Computed values

When SrZnInGe2 in Imm2 is calculated with rSCAN, the volume per atom is 22.9 Å3/atom.

When La2Au2Zn4InGa in C222 is calculated with SG4, the volume per atom is 20.1 Å3/atom.

We ran r²SCAN+SOC on Ta3WSi2 in Fmm2 and found that its volume per atom is 15.6 Å3/atom.

We ran PET-OMat-S (machine-learned potential) on AsTe2 in C2/m and found that its volume per atom is 30.1 Å3/atom.

When Ga3AlP2Sb2 in Cmm2 is calculated with r2SCAN, the volume per atom is 24.4 Å3/atom.

We ran r2SCAN on Rb2PdAsP in P21/m (-1.2% biaxial strain in the (001) plane) and found that its volume per atom is 29.6 Å3/atom.

When ZrPdNiGe in F-43m is calculated with PBEsol, the volume per atom is 15.1 Å3/atom.

When NbTa3CN3 in P3m1 is calculated with r2SCAN, the volume per atom is 10.9 Å3/atom.

When SrMgAgSn2 in I-4m2 (-1.5% uniaxial strain along [001]) is calculated with SevenNet-l3i5 (machine-learned potential), the volume per atom is 27.2 Å3/atom.

In the lab, ZrP2 (Pnma) shows a volume of 16.69 Å³/atom (diffraction). When ZrP2 in P6/mmm is calculated with HISS, the volume per atom is 16.0 Å3/atom.

When Na2MgCdAs2 in P-4m2 is calculated with BEEF-vdW, the volume per atom is 23.9 Å3/atom.

When BiInS3 in P21/m is calculated with PET-OMat-S (machine-learned potential), the volume per atom is 26.5 Å3/atom.